tetragonal BaHf2As2 (I4/mmm, #139) was studied in LDA, where its enthalpy of formation equals -0.92 eV per atom. Within r²SCAN, rhombohedral barium titanate (R3m, #160) (+0.8% biaxial strain parallel to (0001)) (remark: without LO-TO splitting) is found to have a maximum zone-center phonon frequency (no LO-TO splitting) of 539 1/cm. As measured, unstrained BaTiO3 (R3m) has a highest zone-centre phonon of 522 cm⁻¹ (single crystal, Raman scattering). Within PET-MAD-S 1.6 (machine-learned potential), monoclinic ordered Hg0.6Zn0.4S0.2Te0.8 (Cm, #8) is found to have a shear modulus (VRH average) of 17.02 GPa, a polycrystalline Young's modulus (Hill) of 45.28 GPa, a νH of 0.330, a longitudinal sound speed in the polycrystalline material of 3.107 km/s, a transverse acoustic velocity vT in polycrystalline form of 1.566 km/s and a θD from the mean sound velocity of 167.3 K. rhombohedral HgCrF6 (R-3, #148) was studied in r²SCAN, where its magnetization M equals 0.25 μ_B/atom. tetragonal MgIn2Se4 (magnesium indium selenide) (I-42m, #121) was studied in DD-r2SCANH, where its calculated electronic band gap equals 2.44 eV. tetragonal HfZrAg (I4mm, #107) was studied in LDA, where its V/N equals 19.6 Å³/atom. Within r²SCAN, In3AlPAs3 (R3m) (-1.5% uniaxial strain along [1-100]) is found to have a V/N of 26.1 Å³/atom. trigonal Li2RhO2F (P-3m1, #164) was studied in rSCAN, where its calculated electronic band gap equals 2.07 eV. Within r²SCAN, B2 LaCd is found to have an average DOS within approximately ±0.2 eV of the Fermi level of 1.308 states/eV per atom, an average Fermi velocity of 2.940 10⁵ m/s, an unscreened plasma energy averaged over polarisation directions of 3.893 eV and a ⟨ρλ⟩ (orientational average) of 14.29 10⁻¹⁶ Ω m². tetragonal TiNb2Ga (P4/mmm, #123) was studied in vdW-DF-cx (remark: doubtful: it includes the strain energy of another functional's geometry), where its enthalpy of formation equals -0.25 eV per atom. monoclinic Ga2S2Te (Cc, #9) was studied in r²SCAN, where its ε(0) equals 10.2. monoclinic Bi2InSe4Cl (C2/m, #12) was studied in MS-PBEl, where its electron band mass equals 0.21 m_0. YBS3 (C2/m) (+2.25% biaxial strain in the (001) plane) was studied in HSE06, where its frequency of the lowest Γ-point optical mode (negative values denote imaginary frequencies) equals 102.2 1/cm. Sr3CaN4H2 (P1) was studied in r2SCAN+SOC (remark: doubtful: it includes the strain energy of another functional's geometry), where its enthalpy of formation equals -0.66 eV per atom. Within PBEsol, monoclinic NiHf (P21/m, #11) is found to have an average DOS within approximately ±0.2 eV of the Fermi level of 0.629 states/eV per atom and an average Fermi velocity of 3.111 10⁵ m/s. Within HSE06+D3(BJ), orthorhombic InGaTeS2 (Cmc21, #36) is found to have a K0 of 42 GPa.